GFN1-xTB (tight binding) predicts that HfGeSi4N8 in Pm (remark: doubtful) has a directional harmonic mean hole mass ⟨1/mh*⟩⁻¹ of 2.459 m_0.

LDA gives Bi4S3Te3 in Cm, No. 8 a directional harmonic mean hole mass ⟨1/mh*⟩⁻¹ of 0.341 m_0.

LDA gives Sc2InGaY2N6 in C2 a directional harmonic mean hole mass ⟨1/mh*⟩⁻¹ of 0.616 m_0.

RPBE predicts that Hg3AsSe4I in P63mc has a directional harmonic mean hole mass ⟨1/mh*⟩⁻¹ of 1.110 m_0.

r2SCAN predicts that Ga4Br7 in R-3m has a directional harmonic mean hole mass ⟨1/mh*⟩⁻¹ of 2.473 m_0.

r2SCAN predicts that the bismuth iron aluminum oxide Bi2FeAlO6 in R3, No. 146 (ε_biax = +3% in the (0001) plane) (remark: not the ground state; doubtful: two programs disagree under PBEsol) has a directional harmonic mean hole mass ⟨1/mh*⟩⁻¹ of 2.095 m_0 and an energy relative to the unstrained structure of 21.58 meV per atom.

GLLB-SC predicts that α-NaN3 (external pressure of 4.5 GPa) has a directional harmonic mean hole mass ⟨1/mh*⟩⁻¹ of 2.960 m_0.

r2SCAN gives cubic NaTaO3 in Pm-3m (+3% biaxial strain in the (001) plane) (remark: doubtful) a directional harmonic mean hole mass ⟨1/mh*⟩⁻¹ of 1.671 m_0.

PBEsol gives NaBS2 in P21/c, No. 14 (ε_biax = +2.25% in the (001) plane) a directional harmonic mean hole mass ⟨1/mh*⟩⁻¹ of 0.747 m_0, an energy relative to the unstrained structure of 2.604 meV per atom and an average in-plane normal stress (+ tensile, − compressive) of 0.844 GPa.

LDA predicts that MgGeO3 in P4mm, No. 99 (remark: doubtful) has a directional harmonic mean hole mass ⟨1/mh*⟩⁻¹ of 1.151 m_0.

PBEsol gives the hafnium zirconium titanium oxide Hf2ZrTiO8 in P2/m, No. 10 a directional harmonic mean hole mass ⟨1/mh*⟩⁻¹ of 1.989 m_0.

PBE gives wurtzite AlN in P63mc a directional harmonic mean hole mass ⟨1/mh*⟩⁻¹ of 0.653 m_0, a polycrystalline shear modulus in the Voigt-Reuss-Hill approximation of 119.0 GPa, an aggregate Young's modulus Y (VRH) of 296.6 GPa, a single-crystal elastic constant C11 of 371.9 GPa and a single-crystal elastic constant C12 of 129.7 GPa. In the lab, it shows a shear modulus of 131 GPa, a Young's modulus of 330 GPa (hexagonal), a C11 of 390 GPa (wurtzite) and a C12 of 148.5 GPa (single crystal, 300 K).

LDA predicts that In2Al2S3Se in Pm, No. 6 (ε_biax = -1.5% in the (010) plane) has a directional harmonic mean hole mass ⟨1/mh*⟩⁻¹ of 0.477 m_0.

PBE gives orthorhombic LaInO3 in Pnma a directional harmonic mean hole mass ⟨1/mh*⟩⁻¹ of 1.121 m_0.

PBEsol gives the lanthanum scandium aluminum oxide La2ScAlO6 in I4/m, No. 87 (uniaxial [100] strain of +2%) a directional harmonic mean hole mass ⟨1/mh*⟩⁻¹ of 1.032 m_0, an energy relative to the unstrained structure of 3.286 meV per atom and a uniaxial stress (tension positive) of 4.613 GPa.

PBEsol predicts that ScTaO4 in Cmmm has a directional harmonic mean hole mass ⟨1/mh*⟩⁻¹ of 2.154 m_0.